Computed values

Q: What does DFT (r2SCAN) give for B2 AlRu (+2.4% strain along the [001] axis, no transverse cell relaxation)?
A: The density of states within about 0.2 eV of the Fermi level is 0.794 states/eV per atom and the mean Fermi velocity is 5.536 10⁵ m/s.

Task: estimate the PBEsol+SOC result for hcp La (+1.6% (0001) biaxial strain, out-of-plane dimension fixed).
Answer: density of states within about 0.2 eV of the Fermi level 2.051 states/eV per atom

Q: What does DFT (r2SCAN) give for Nb (Im-3m)?
A: The density of states within about 0.2 eV of the Fermi level is 1.469 states/eV per atom, the mean Fermi velocity is 5.743 10⁵ m/s, the Drude plasma energy (mean over directions) is 9.177 eV and the resistivity times mean free path, ρλ (mean over directions) is 3.999 10⁻¹⁶ Ω m².
In experiments on it, the plasma energy is 7.21 eV (from infrared Drude fit, optical) and the product of resistivity and mean free path is 3.7 10⁻¹⁶ Ω m² (the empirical constant of Goodman and Kuhn).

Task: estimate the DFT (PBE) result for TiGeSi (C2/c) (+1% [001] uniaxial strain).
Answer: density of states within about 0.2 eV of the Fermi level 0.384 states/eV per atom, energy relative to the unstrained cell 1.250 meV/atom and uniaxial stress, positive in tension 2.702 GPa

Q: What does rSCAN give for Hg3SnSe2Te2 (Pmmm)?
A: The density of states within about 0.2 eV of the Fermi level is 0.269 states/eV per atom.

Q: What does DFT (r2SCAN) give for Ni2B (I4/mcm)?
A: The density of states within about 0.2 eV of the Fermi level is 0.545 states/eV per atom.

Q: What does DFT (r2SCAN) give for Mo3WTa2 (Amm2) (strained +6.75% in shear between [001] and [100])?
A: The density of states within about 0.2 eV of the Fermi level is 0.491 states/eV per atom, the energy relative to the unstrained cell is 27.38 meV/atom and the shear stress is 7.745 GPa.

Task: estimate the DFT (PBEsol) result for rock-salt YAs (Fm-3m).
Answer: density of states within about 0.2 eV of the Fermi level 0.115 states/eV per atom, shear modulus (Hill average) 56.38 GPa, Young's modulus (Hill average) 138.5 GPa, elastic constant C11 204.4 GPa, elastic constant C12 24.99 GPa and elastic constant C44 40.94 GPa

Task: estimate the DFT (PBE) result for ZrSnS4 (P-4m2) (at 4 GPa) (remark: doubtful).
Answer: density of states within about 0.2 eV of the Fermi level 0.093 states/eV per atom

Q: What does DFT (LDA) give for TaC2 (P6/mmm)?
A: The density of states within about 0.2 eV of the Fermi level is 0.443 states/eV per atom and the mean Fermi velocity is 8.169 10⁵ m/s.

Q: What does LDA (VWN) give for AuScGe (P63mc) (+3% (11-20) biaxial strain) (remark: doubtful: the average over energy may be far from the value at the Fermi level itself, and can even change the other way)?
A: The density of states within about 0.2 eV of the Fermi level is 0.386 states/eV per atom.

Q: What does DFT (r2SCAN) give for GaInNSb (P3m1)?
A: The density of states within about 0.2 eV of the Fermi level is 0.151 states/eV per atom.